First-principles data

compound	space group	functional	calculated band-gap energy [eV]	lab value
Ga2SnTe	I-42d	TASK	0.59	-
Rb3YB2O6	Pnnm	HSE06	4.85	-
Ag2P3	C2/m	DD-r²SCANH with spin-orbit coupling	0.98	-
InGeS3	P-31m	HSE06	1.91	-
BiO2	C2/c	HSE06	2.25	optical gap 2.0 eV (at an unstated temperature)
ordered Hf0.75Zr0.25O2	P2	HSE06	6.24	-
PaScS4	R-3m	r²SCANh	1.62	-
Ti2In6O13	R-3	DD-r²SCANH with spin-orbit coupling	5.05	-
GeO2	Pa-3	r²SCAN+rVV10	2.00	GeO2 (rutile, P42/mnm): band gap 4.68 eV
ordered Sc3.5In1.5N	I4/mmm	HSE06	0.00	-
Cu3Mo2O10H2	P-1	r²SCAN+U	2.20	-
(CH3NH3)2CdBr4	Cmce	HSE06+D3	3.92	-